1. Al4PAsSb2 in Cm, [001] axis strained uniaxially by +1.5%: MACE-MPA-0 (machine-learned potential) E_strain 1.393 meV per atom, uniaxial normal stress (compression negative) 1.172 GPa
2. MgLa3O in Pm-3m: GGA-PBEsol electronic density of states near the Fermi level (within about 0.2 eV) 0.769 states/eV per atom, Hill-averaged shear modulus G_H 34.33 GPa, E_VRH 86.78 GPa, c11 108.6 GPa, c12 37.56 GPa, c44 33.57 GPa
3. NaAg3HfTe4 in P-43m: MVS electron band mass 1.27 m_0
4. Tl2PbSe3 in C2/m: PET-OMAD-S (machine-learned potential) wavenumber of the lowest-lying optical phonon at the Brillouin zone centre (negative if imaginary) 24.70 cm⁻¹
5. BaMnSb2 in P4/nmm, fixed SrMnSb2 cell: GGA-PBEsol net magnetization 0.0 μB/atom
6. S in C2/c, pressure: 6 GPa: r2SCAN+D3(BJ) volume per atom 20 Å³/atom; vs experimental value: S (Fddd) at ambient pressure: volume = 25.78 Å³/atom (diffraction)
7. SrPdO3 in P63/mmc: GGA-PBEsol (remark: doubtful: the cell is unstable against strain in DFT) c11 154.8 GPa, c12 58.51 GPa, c13 44.85 GPa, c33 214.7 GPa, c44 -34.57 GPa
8. MgZrN2 in I41/amd: HSE calculated E_gap 1.6 eV
9. SrHOCl in P3m1: r²SCAN total energy with respect to the C2/m structure 24.87 meV per atom
10. TaCoGe in P-43m: MACE-MPA-0 (machine-learned potential) volume per atom 16 Å³/atom
11. BeCu2PbTe4 in P1: GGA-PBEsol ΔE_f -0.1 eV atom⁻¹
12. Ba2BiVN4 in P4mm: DFT-LDA electronic density of states near the Fermi level (within about 0.2 eV) 0.159 states/eV per atom
13. OsSbP in Pmn21: GGA-PBEsol (remark: without LO-TO splitting) highest optical phonon frequency at Γ 460 cm⁻¹
14. AgTiPt6 in P4/mmm: PET-MAD-S 1.6 (machine-learned potential) (remark: without LO-TO splitting) highest optical phonon frequency at Γ 247 cm⁻¹
15. Hg3S2Se in R3m: r2SCAN+SOC ΔE_f -0.3 eV atom⁻¹
16. MoSi4C5 in R3m: OFR2 calculated E_gap 0.0 eV
17. HgZn2SeTe2 in P3m1: HSE calculated E_gap 0.6 eV
18. Cu2SnS2Te in Imm2: r²SCAN ΔE_f -0.3 eV atom⁻¹
19. KLiCdSe2 in C2/m: r2SCAN+rVV10 ΔE_f -1.2 eV atom⁻¹
20. GeTiO3 in Amm2: r²SCAN lattice parameter a 3.769 Å, lattice parameter b 5.537 Å, c 5.831 Å, density 4.598 g/cm³, mean nearest-neighbour (NN) spacing 1.846 Å
21. MgGeO3 in P21/m, at 3 GPa: DD-RSH-CAM calculated smallest valence-to-conduction band gap at the same k-point 7.498 eV; vs experimental value: MgGeO3 (Pbca) at ambient pressure: optical gap = 5.68 eV (polycrystal, 295 K, diffuse reflectance)
22. Pt5Pd2Zn in I4/mmm: PET-OMAD-S (machine-learned potential) volume per atom 15 Å³/atom
23. W2MoCrN4 in P-6m2: HSE electronic density of states near the Fermi level (within about 0.4 eV) 0.419 states/eV per atom
24. Ti5Fe4Ni in P4/mmm: HSE electronic density of states near the Fermi level (within about 0.2 eV) 0.405 states/eV per atom
25. ScB2N3 in P63/m: vdW-DF3-opt2 calculated smallest valence-to-conduction band gap at the same k-point 2.033 eV
26. Ru3RhPt2 in P3m1: DFT-LDA calculated E_gap 0.0 eV
27. TiIrGa in P63/mmc: r²SCAN electronic density of states near the Fermi level (within about 0.2 eV) 0.579 states/eV per atom, Hill-averaged shear modulus G_H 47.23 GPa, E_VRH 131.3 GPa, c11 336.1 GPa, c12 194.3 GPa, c13 124.6 GPa
28. CaSnS2 in P4/mmm: vdW-DF-cx compression modulus 59 GPa
29. C5H5NS3 in P-1: HSE06+D3(BJ) calculated E_gap 2.1 eV
30. AlB2-type HfB2 in P6/mmm: AM05 wavenumber of the lowest-lying optical phonon at the Brillouin zone centre (negative if imaginary) 457.0 cm⁻¹
31. C6H4S4 in P21/c, pressure: 1.5 GPa: rVV10 direction-averaged hole mass m_h (harmonic mean) 1.765 m_0
32. InAlSe2 in R-3m: MS2 electronic density of states near the Fermi level (within about 0.2 eV) 0.091 states/eV per atom